Computed values

- alpha-bismuth oxide, -3% biaxial strain parallel to (010): DFT-r2SCAN unit-cell parameter a 5.704 Å, lattice constant b 8.479 Å, unit-cell edge length c 7.273 Å, volumetric mass density 9.543 g/cm³, mean NN distance 2.164 Å, shortest O–neighbor distance in the first coordination shell 2.130 Å [experiment: Bi2O3 (monoclinic alpha, P21/c): a = 5.849, b = 8.166, c = 7.51 Å (P21/c setting, on the paper's own axes); unstrained Bi2O3 (bismite, P21/c): density = 9 g/cm³]
- zirconium tantalum carbide (ZrTa₇C₈) (P2/m, monoclinic), 2.5 GPa: DFT-PBEsol average DOS within approximately ±0.4 eV of the Fermi level 0.309 states/eV per atom
- hcp rhenium, 5 GPa: DFT-r2SCAN average DOS within approximately ±0.2 eV of the Fermi level 0.790 states/eV per atom, average v_F 5.809 10⁵ m/s, temperature of fusion (T_fus) 3208 K [experiment: Re (P63/mmc) at ambient pressure: melting point = 3180 °C (approximate)]
- Cs2SnPCl (P-6m2): PET-OMat-S (machine-learned potential) G_VRH 4.23 GPa, polycrystalline Young's modulus (Hill) 11.77 GPa, elastic constant C11 27.96 GPa, elastic constant C12 24.85 GPa, elastic constant C13 3.96 GPa, elastic constant C33 40.32 GPa